Within SevenNet-0 (machine-learned potential), NaVO2 (C2/m, #12) (biaxially strained by +0.5% in the (001) plane) is found to have an atomic volume of 11.2 Å³/atom. Within PBEsol, ordered Sc0.5In0.5N (R-3m, #166) (-0.8% uniaxial deformation along [0001]) is found to have a computed E_g^dir of 2.536 eV. ordered AlAs0.5Sb0.5 (C222, #21) was studied in PBE, where its computed E_g^dir equals 1.197 eV. Within PET-OMat-S (machine-learned potential), Pd5AuSn2 (Amm2, #38) is found to have a ΔH_f of -0.43 eV atom⁻¹. Within r2SCAN, ordered Mg0.5Zn0.5HfO3 (R3, #146) (remark: doubtful: it includes the strain energy of another functional's geometry) is found to have a ΔH_f of -3.21 eV atom⁻¹. Within LDA, TiMoSi2 (Pmm2) (-0.75% biaxial strain in the (001) plane) is found to have an atomic volume of 14.0 Å³/atom. NaW7 (P-4m2) (-3% biaxial strain in the (110) plane) was studied in PBE, where its computed band-gap energy equals 0.00 eV. Within PBE, cubic PbHfO3 (Pm-3m) (at 6 GPa) is found to have an atomic volume of 13.8 Å³/atom. As measured, PbHfO3 (Pbam) at ambient pressure has a volume of 14.12 Å³/atom (diffraction). ZrGa8 (I4/mmm) was studied in PET-OMat-S (machine-learned potential), where its ΔH_f equals -0.09 eV atom⁻¹. Within PBE+D3(BJ), ordered InTe0.25Se0.25S0.5 (P3m1, #156) is found to have a cell length a of 4.038 Å, a c-axis lattice parameter of 16.64 Å, a ρ of 5.157 g cm⁻³, a mean nearest-neighbor separation of 2.652 Å, a d_min(S–first shell) of 2.577 Å and a longest S bond length in the first coordination shell of 2.579 Å. Within PBEsol, HgIn (R-3m, #166) (biaxially strained by +2.4% in the (0001) plane) (remark: without LO-TO splitting) is found to have a top zone-centre optical mode of 125 1/cm. xenotime-type LuPO4 (at 15 gigapascals) was studied in PET-OMAD-S (machine-learned potential), where its atomic volume equals 10.6 Å³/atom. When LuPO4 (I41/amd) at ambient pressure is measured, the volume is 11.40 Å³/atom (diffraction). GaSb (at 2 gigapascals) was studied in PBEsol, where its enthalpy relative to the wurtzite phase equals -9.35 meV per atom. ZrTaTi6Si8 (Pmm2, #25) was studied in PBEsol, where its ΔH_f equals -0.57 eV atom⁻¹. Within PBE, PbSn (R-3m, #166) is found to have an average DOS within approximately ±0.2 eV of the Fermi level of 0.541 states/eV per atom, a Fermi-surface average of v_F of 12.65 10⁵ m/s and a total-energy difference E − E_I-4m2 of -63.52 meV per atom. Zr2TiNiSi4 (Pm) was studied in PET-OMat-S (machine-learned potential), where its minimum optical phonon frequency ω_min at the Γ point (imaginary modes negative) equals 101.8 1/cm. Au3Ag2 (P4/mmm, #123) was studied in PBE, where its atomic volume equals 18.2 Å³/atom. MoReS3Se (P3m1, #156) (+1.5% uniaxial deformation along [1-100]) was studied in r2SCAN, where its average DOS within approximately ±0.2 eV of the Fermi level equals 0.438 states/eV per atom. ZnPbSe2 (R-3m, #166) was studied in PBEsol, where its ΔH_f equals -0.44 eV atom⁻¹. Within PBEsol, InAlAsSb (Pmm2) (remark: doubtful: it includes the strain energy of another functional's geometry) is found to have a ΔH_f of -0.17 eV atom⁻¹. FeNiTe2 (P-3m1) was studied in PBEsol, where its computed band-gap energy equals 0.00 eV. Within Stillinger-Weber (force field), Hg2SSe (R3m) is found to have an atomic volume of 26.6 Å³/atom. Within PBE+D3(BJ), HfGe2NbO8 (Pmm2, #25) is found to have an atomic volume of 10.6 Å³/atom. Pb2BiNbO6 (Amm2, #38) (biaxially strained by -3% in the (010) plane) was studied in RPBE (remark: doubtful: it relaxed to a cell whose proportions differ from the given one's by over 8%), where its computed band-gap energy equals 2.12 eV. Within PET-MAD-S 1.6 (machine-learned potential), ZrSnS4 (P-4m2, #115) (remark: without LO-TO splitting) is found to have a top zone-centre optical mode of 382 1/cm. Within PBEsol, Sc2BiAlO6 (P-6m2) is found to have a hole eff. mass (directional harmonic avg.) of 0.924 m_e. LaRhAs (I41md, #109) (uniaxial [110] strain of +3%, laterally clamped) was studied in r2SCAN, where its mean nearest-neighbor separation equals 2.717 Å, its d_min(La–first shell) equals 3.200 Å and its longest La bond length in the first coordination shell equals 3.326 Å. ordered AlTe0.25Se0.25S0.5 (P3m1, #156) (P3m1 chemical order, 25% hetero-pairs) was studied in PBE+D3(BJ), where its atomic volume equals 24.3 Å³/atom. Hf3Ge3N8 (R-3m) was studied in MACE-MPA-0 (machine-learned potential) (remark: without LO-TO splitting), where its top zone-centre optical mode equals 731 1/cm. La2YAlO6 (Amm2, #38) was studied in PBEsol, where its ρ equals 5.808 g cm⁻³, its mean nearest-neighbor separation equals 2.117 Å, its cell length a equals 3.530 Å, its unit-cell parameter b equals 9.409 Å, its c-axis lattice parameter equals 8.432 Å and its Al-site bond length averaged over the 4 nearest neighbours equals 1.838 Å. Within PET-OMat-S (machine-learned potential), ordered ZnGe0.5Si0.5N2 (Pc, #7) (-1.5% uniaxial deformation along [001]) is found to have an atomic volume of 11.1 Å³/atom. Ag2GaVTe4 (I-4) (+2% uniaxial strain along [001]) was studied in LDA, where its maximum local spin moment equals 1.789 μ_B, its energy relative to the unstrained structure equals 0.882 meV per atom and its uniaxial tensile stress (negative in compression) equals 0.510 GPa.